Computed values

Fe5Co4Ni in Cmmm; PET-OMat-S (machine-learned potential); cell volume per atom: 11.5 Å³ per atom
LuAgS2 in I41/amd, -0.8% biaxial strain in the (100) plane; r²SCAN; cell volume per atom: 20.8 Å³ per atom
Pb2ScTaO6 in Amm2; LDA+U; cell volume per atom: 13.2 Å³ per atom
Ta5NbV2C8 in P2/m, ε_[100] = +0.5%, uniaxial; r²SCAN; cell volume per atom: 10.7 Å³ per atom
Ti2MoN3 in I4/mmm, 16 GPa; PBEsol; cell volume per atom: 9.1 Å³ per atom
InGaZnO4 in R3m, ε_[1-100] = -1.5%, uniaxial; PET-OMat-S (machine-learned potential); cell volume per atom: 12.1 Å³ per atom
ordered Si0.5Ge0.5 in P-6m2, -1% (10-10) biaxial strain; PBEsol; cell volume per atom: 21.1 Å³ per atom
Ba4PbTi5O15 in P4/mmm; PET-MAD-S 1.6 (machine-learned potential); cell volume per atom: 12.6 Å³ per atom
In2SbBi in P4mm, at 1.5 GPa; PBE+D3(BJ); cell volume per atom: 27.5 Å³ per atom
TiNbGe2 in Cmmm, 7.5 GPa; MACE-MPA-0 (machine-learned potential); cell volume per atom: 15.8 Å³ per atom
Pb3Sn2S2Se3 in R3m, +1.5% (001) biaxial strain; PBEsol; cell volume per atom: 26.8 Å³ per atom
LaFeAl2O6 in P4/mmm; PBE; cell volume per atom: 10.4 Å³ per atom
ordered CdS0.25Se0.75 in P4/mmm; vdW-DF-C09; cell volume per atom: 21.7 Å³ per atom
Sr4ZrSn3O12 in Pmmm, 2 GPa; PBEsol; cell volume per atom: 13.4 Å³ per atom
Lu2ScAlO6 in R-3, R-3 order with 64% unlike pairs; PBEsol; cell volume per atom: 11.6 Å³ per atom
Fe2Ni in P-3m1, -2.4% biaxial strain in the (0001) plane; CHGNet 0.3.0 (machine-learned potential); cell volume per atom: 11.0 Å³ per atom
ordered CsBa1.5Sr1.5 in R3m; PBE; cell volume per atom: 67.0 Å³ per atom
willemite-II Si3N4, -0.5% (001) biaxial strain; GFN1-xTB (tight binding); cell volume per atom: 10.4 Å³ per atom; vs lab value: unstrained Si3N4 (P63/m): volume 10.39 Å³/atom (200 K, diffraction)
ordered Zr0.8Hf0.2O2 in R-3m, 12 GPa; PBEsol; cell volume per atom: 10.3 Å³ per atom
YAg2B2C in I4/mmm; PW91; cell volume per atom: 14.0 Å³ per atom
LaAlPAs in Pmm2; PET-MAD-S 1.6 (machine-learned potential); cell volume per atom: 28.7 Å³ per atom
ZnSiO3 in Ibam; SevenNet-0 (machine-learned potential) (remark: doubtful); cell volume per atom: 14.4 Å³ per atom; vs lab value: ZnSiO3 (C2/c): volume 11.05 Å³/atom (diffraction)
beta-quartz GeO2 in P6222; r²SCAN; cell volume per atom: 16.8 Å³ per atom; vs lab value: GeO2 (P42/mnm): volume 9.23 Å³/atom (diffraction)
W2Mo2S7Se in P3m1, +1% (0001) biaxial strain; PBE+D3(BJ); cell volume per atom: 17.9 Å³ per atom
Cd2HfPbO6 in I4/m; PBE; cell volume per atom: 13.7 Å³ per atom
B2 MgY, Pmma before structural optimization; PET-OMat-S (machine-learned potential); cell volume per atom: 27.4 Å³ per atom; vs lab value: volume 27.20 Å³/atom (diffraction)
ZrSnS4 in P2/m; LDA; cell volume per atom: 21.2 Å³ per atom
TiHf2NbS8 in Cmm2; r²SCAN; cell volume per atom: 21.3 Å³ per atom
rock-salt NbN; PW91; cell volume per atom: 10.8 Å³ per atom; vs lab value: volume 10.57 Å³/atom (diffraction)
hexagonal Na3Sb, 6 GPa; r²SCAN; cell volume per atom: 24.0 Å³ per atom; vs lab value: Na3Sb (P63/mmc) at ambient pressure: volume 29.48 Å³/atom (diffraction)
Ta2W3C2N3 in P3m1, -0.5% (0001) biaxial strain; PBE; cell volume per atom: 10.5 Å³ per atom
zinc-blende GaSb in F-43m; LAK; cell volume per atom: 30.7 Å³ per atom